We ran r²SCANh on O6 Po1 Ti2 (P-1, No. 2) and found that its volume is 12.3 Å3/atom.
When O3 Rb1 Ta1 (R-3, No. 148) is calculated with hybrid DFT (HSE06), the volume is 16.5 Å3/atom. In the lab, O3 Rb1 Ta1 (C2/m) shows a volume of 16.53 Å³/atom (diffraction).
We ran DFT (r2SCAN) on rhombohedral LaWN3 and found that its volume is 13.0 Å3/atom.
When stibnite Sb2S3 (Pnma, No. 62) is calculated with r²SCAN+rVV10, the volume is 24.7 Å3/atom. When it is measured, the volume is 24.33 Å³/atom (225 K, diffraction).
When Hf3 La4 O12 (R-3, No. 148) is calculated with DFT (r2SCAN), the volume is 13.7 Å3/atom.
When (NH4)6Zn6RhF21 (R-3) is calculated with r²SCAN+rVV10, the volume is 8.1 Å3/atom.
When Cs3 Ta1 Te4 (Pnma, No. 62) (no spin) is calculated with r²SCAN+rVV10, the volume is 46.0 Å3/atom.
When Sb1 Sc2 (P4/nmm, No. 129) is calculated with DFT (r2SCAN), the volume is 23.2 Å3/atom. When Sb1 Sc2 (P4/nmm) is measured, the volume is 23.09 Å³/atom (293 K, diffraction).
When Ni15 Sb10 Sm6 (P6_3/m, No. 176) is calculated with r²SCAN+rVV10, the volume is 18.1 Å3/atom.
When VSi(BO3)2 (R-3) is calculated with r²SCAN+U, the volume is 8.4 Å3/atom.
When C1 Hf4 N3 (P3m1, No. 156) is calculated with DFT (PBEsol), the volume is 11.6 Å3/atom.
We ran r²SCANh on Bi5 La3 O40 Tc8 (P1, No. 1) and found that its volume is 16.0 Å3/atom.
When C3 Sc3 Si1 (P6_3mc, No. 186) is calculated with DFT (r2SCAN), the volume is 13.5 Å3/atom.
We ran DFT (r2SCAN) on Cu1 K1 Se2 Te2 (P2_1, No. 4) and found that its volume is 29.9 Å3/atom.
We ran r²SCAN+rVV10 on Hg2 Se6 Ta3 (Pc, No. 7) and found that its volume is 23.6 Å3/atom.
When Ge4 P1 Sb1 Te4 (R3m, No. 160) is calculated with DFT (r2SCAN), the volume is 27.3 Å3/atom.
When sulvanite Cu3VS4 is calculated with r²SCAN+rVV10, the volume is 19.0 Å3/atom. When it is measured, the volume is 19.59 Å³/atom (diffraction).
We ran r²SCAN+U on O4 W1 Zn2 (C2/c, No. 15) and found that its volume is 13.4 Å3/atom.
We ran DFT (r2SCAN) on Ni2 Pr1 (Fd-3m, No. 227) and found that its volume is 16.1 Å3/atom. In experiments on it, the volume is 16.01 Å³/atom (diffraction).
When Cs3 F6 Nb2 O6 Ta1 (Pc, No. 7) is calculated with DFT (r2SCAN), the volume is 16.9 Å3/atom.
We ran DFT (r2SCAN) on B1 O4 Sb1 (I4_1/amd, No. 141) and found that its volume is 9.0 Å3/atom.
We ran r²SCAN0 on Mg2Hf3O8 (P4332) and found that its volume is 12.7 Å3/atom.
We ran DFT (r2SCAN) on BaTaO3 (Pm-3m) and found that its volume is 13.7 Å3/atom.
When Al1 In1 O6 Zn3 (R3m, No. 160) is calculated with DFT (r2SCAN), the volume is 11.4 Å3/atom.